Simulation summary

PtV₃ in P4/mmm, #123; r2SCAN; mean atomic volume 13.8 Å³ per atom; vs experiment: PtV3 (Pm-3n): volume 13.89 Å³/atom (diffraction)
Ba₄I₂O₃ in Ibam, #72; r2SCAN; mean atomic volume 31.7 Å³ per atom
AgFO₂Ti in Pnma, #62; r2SCAN; mean atomic volume 11.5 Å³ per atom
SmCu2Ge2 in I4/mmm; PBE; mean atomic volume 17.5 Å³ per atom
Pt₂ScTi in Fm3̄m, #225; PBE; mean atomic volume 17.0 Å³ per atom
RbBeF3 in P212121; r2SCAN; mean atomic volume 16.0 Å³ per atom
NiO₄P in Cmcm, #63; r²SCAN+U; mean atomic volume 10.5 Å³ per atom
Pb2MnTiO6 in I4mm; r2SCAN; mean atomic volume 11.8 Å³ per atom
KN₂P in I4̄2d, #122; r2SCAN; mean atomic volume 12.4 Å³ per atom
GaGe₂La₂ in C2/c, #15; r2SCAN; mean atomic volume 24.5 Å³ per atom
defect chalcopyrite CdIn₂Te₄; rev-vdW-DF2; mean atomic volume 35.6 Å³ per atom; vs experiment: volume 34.10 Å³/atom (diffraction)
Co₂SnTh in Fm3̄m, #225; r2SCAN; mean atomic volume 18.5 Å³ per atom